[DFT (LDA)] tetragonal FeWBaP2 [I-4m2], (100) surface plane, 3.8 Å film: net magnetic moment = 0.41 μB per atom
[DFT-r2SCAN] orthorhombic CrSnAgSe3 [Cmcm], (010) surface plane, 14.4 Å film: net magnetic moment = 0.50 μB per atom
[DFT (LDA)] monoclinic VAgSrTe3 [P21/m], (100) surface plane, 7.6 Å film: net magnetic moment = 0.33 μB per atom
[DFT-HSE06] tetragonal ZnFe [P4/mmm], (110) surface plane, 10.7 Å film: net magnetic moment = 1.40 μB per atom
[DFT-PBEsol] rhombohedral IrBa [R-3m], (11-20) surface plane, 8.7 Å film (remark: doubtful): net magnetic moment = 0.07 μB per atom
[DFT-PBEsol] tetragonal MnBaP [P4/nmm], (100) surface plane, 5.7 Å film: net magnetic moment = 0.58 μB per atom
[vdW-DF-cx] IrNi4, (100) film, about 8 Å thick ({310} on the underlying cubic axes): net magnetic moment = 0.57 μB per atom
[DFT-PBEsol] monoclinic Cu2LaF6 [C2/m], (110) surface plane, 3.7 Å film: net magnetic moment = 0.11 μB per atom
[DFT-HSE06] hexagonal Pt2Fe [P-62m]: net magnetic moment = 1.39 μB per atom
[DFT-PBEsol] Al5Ni2Co3, thin film exposing the (101) face, about 11 Å thick ({510} on the underlying cubic axes), with Cu for the outermost Al: net magnetic moment = 0.14 μB per atom
[DFT-HSE06] hexagonal VTaGe [P-62m]: net magnetic moment = 0.45 μB per atom
[PBEsol+SOC] trigonal plutonium(III) oxysulfide [P-3m1], (11-20) surface plane, 7.6 Å film: net magnetic moment = 1.84 μB per atom
[DFT-PBEsol] cubic InAg2Dy [Fm-3m], (110) surface plane, 4.9 Å film: net magnetic moment = 1.15 μB per atom
[DFT-HSE06] rhombohedral OsFrF6 [R-3]: net magnetic moment = 0.38 μB per atom
[r2SCAN+rVV10] tetragonal Ni5Fe4Mn [P4/m], (110) surface plane, 11.7 Å film: net magnetic moment = 1.93 μB per atom
[HISS] L12 Pd3Mn, (111) surface plane, 8.9 Å film: net magnetic moment = 1.31 μB per atom
[HSE03] Nb2Co7 [C2/m]: net magnetic moment = 1.23 μB per atom
[DFT-r2SCAN] YFe2BSi [I4mm], (100) surface, 5.6 Å film: net magnetic moment = 0.79 μB per atom
[DFT-HSE06] monoclinic Ni6Pd2Fe [C2/m], (010) surface plane, 5.3 Å film: net magnetic moment = 1.06 μB per atom
[optB86b-vdW] tetragonal Cu2UGe2 [I4/mmm]: net magnetic moment = 0.50 μB per atom [expt.: saturation moment per atom 0.348 μB (single crystal, 2 K, SQUID magnetometry)]
[HSE06+D3(BJ)] triclinic CuS2C2O6F6 [P-1], isolated sheet, 1 layer: net magnetic moment = 0.06 μB per atom
[r2SCAN+rVV10] tetragonal NiTi2 [I4/mmm], (001) surface plane, 14.4 Å film: net magnetic moment = 0.54 μB per atom
[DFT-PBEsol] orthorhombic OsFe2ZrB2 [Cmmm]: net magnetic moment = 0.37 μB per atom
[DFT-PBEsol] cubic RuCaSr2O6 [Fm-3m] (remark: not the ground state): net magnetic moment = 0.19 μB per atom
[mBEEF] trigonal Al4InTi3N8 [P3m1]: net magnetic moment = 0.19 μB per atom
[GAM] orthorhombic Ni2Fe2Ir3 [Cmcm]: net magnetic moment = 1.10 μB per atom
[DFT-HSE06] hexagonal Hg3Eu [P63/mmc] (remark: not the ground state): net magnetic moment = 1.82 μB per atom
[DFT-PBEsol] tetragonal Cu2NiPd3 [P4/mmm], (110) surface plane, 6.2 Å film: net magnetic moment = 0.26 μB per atom
[TASK] hexagonal Fe6SiSn2 [P-62m]: net magnetic moment = 1.59 μB per atom
[DFT-PBEsol] tetragonal Ni2FeAlC [P4/mmm]: net magnetic moment = 0.16 μB per atom
[DFT-r2SCAN] tetragonal americium(III) oxychloride [P4/nmm], (101) surface plane, 10.2 Å film: net magnetic moment = 2.00 μB per atom
[mBEEF] rhombohedral InGd [R-3m]: net magnetic moment = 3.74 μB per atom